Calculated properties

AlAsTe (Pnma) by r2SCAN+rVV10 -> formation energy from the elements -0.35 eV atom⁻¹
tetragonal Ba4Pb3Ti4Nb4O24 (P-42m, no. 111) by r2SCAN meta-GGA -> formation energy from the elements -2.93 eV atom⁻¹
rutile SnO2 (P42/mnm) by r2SCAN+rVV10 -> volume 12.0 Å^3/atom; vs observed: volume 11.92 Å³/atom (diffraction)
monoclinic Sr2ZrNbO6 (P21/c, no. 14) by r2SCAN meta-GGA -> volume 13.5 Å^3/atom